Simulation summary

[r²SCAN+D3] SrGaSiH [P-3m1, no. 164]: cell volume per atom = 18.5 Å³ per atom; vs experiment: SrGaSiH (P3m1): volume = 19.00 Å³/atom (diffraction)
[hybrid DFT (HSE06)] LiTlO2 [I4_1/amd, no. 141]: calculated minimum direct energy gap = 2.46 eV
[DFT (r2SCAN)] OsRhAl2 [P4/mmm, no. 123]: cell volume per atom = 13.3 Å³ per atom
[hybrid DFT (HSE06)] InHS2 [Pmn2_1, no. 31]: calculated minimum direct energy gap = 1.97 eV
[DFT (r2SCAN)] LiYSbAs [P4/nmm]: phonon-limited resistivity at room temperature along the most conductive direction (r2SCAN) = 10.11 μΩ cm, ratio of the largest to the smallest principal resistivity calculated with r2SCAN = 42.44, r2SCAN electron-phonon resistivity at 77 K in the Ziman approximation = 2.23 μΩ cm, temperature coefficient of resistivity (TCR) due to electron-phonon scattering at room temperature, calculated with r2SCAN = 0.363 % per K, Drude scattering time τ at room temperature = 22.5 fs, r2SCAN plasma frequency = 3.81 eV
[HSE06+D3] CuSbPoI2 [P3m1, no. 156]: formation energy from the elements = -0.18 eV per atom
[DFT (r2SCAN)] NaCl-type terbium monosulfide: ω_log (r2SCAN) = 11.9 meV, clean-limit London penetration depth (r2SCAN) = 36 nm, ξ_clean (r²SCAN) = 234 nm, relative width of the superconducting gap distribution on the Fermi surface (r2SCAN functional) = 60 %, λ⟨ω²⟩ (r2SCAN) = 193 meV²
[a learned potential, quasi-harmonic to first order, on a structure that the potential relaxed and DFT didn't] SrTcB4 [Pbam, no. 55]: axial thermal expansivity (1/c)(dc/dT) at room temperature from an ML potential = 6.1 ppm/°C